AgYOS (Pmm2) | PBEsol | frequency of the lowest Γ-point optical mode (negative values denote imaginary frequencies): 80.06 cm^-1
Si3Ge3N8 (R3), uniaxial strain ε = +1.5% along [0001] | PBE+D3(BJ) | E_strained − E_unstrained: 2.885 meV atom⁻¹ | stress along the uniaxial loading direction (positive for tension): 5.838 GPa
CuLi2Sn (Fm-3m) | PET-OMat-S (machine-learned potential) | V/N: 15.5 Å³ per atom; vs measured: CuLi2Sn (F-43m): volume = 15.49 Å³/atom (diffraction)
YTiGe (P4/nmm), -1.2% isotropic strain within the (001) plane | PBEsol | a-axis length: 3.963 Å | c-axis lattice parameter: 7.645 Å | density: 5.791 g cm⁻³ | average nearest-neighbor distance ⟨dNN⟩: 2.782 Å | min. Ge–1NN distance: 2.721 Å | longest Ge bond length in the first coordination shell: 3.150 Å; vs measured: unstrained YTiGe (P4/nmm): a = 4.049, c = 7.63 Å (diffraction)
WMoSSe3 (Cm) | GW (G0W0 from PBEsol) | calculated electronic band gap: 1.16 eV
Nb3ZrC2 (Cm) | PET-OMat-S (machine-learned potential) | formation energy per atom: -0.52 eV per atom
Si4GeSn3 (Cm), uniaxial strain ε = +1% along [100] | r2SCAN | a-axis length: 8.423 Å | unit cell dimension b: 8.272 Å | c-axis lattice parameter: 5.894 Å | density: 4.376 g cm⁻³ | average nearest-neighbor distance ⟨dNN⟩: 2.493 Å | min. Si–1NN distance: 2.425 Å
TlVP2Br2 (P-6m2) | PBE+D3(BJ) | density of electronic states g(E) within roughly 0.2 eV on either side of the Fermi level: 0.502 states/eV per atom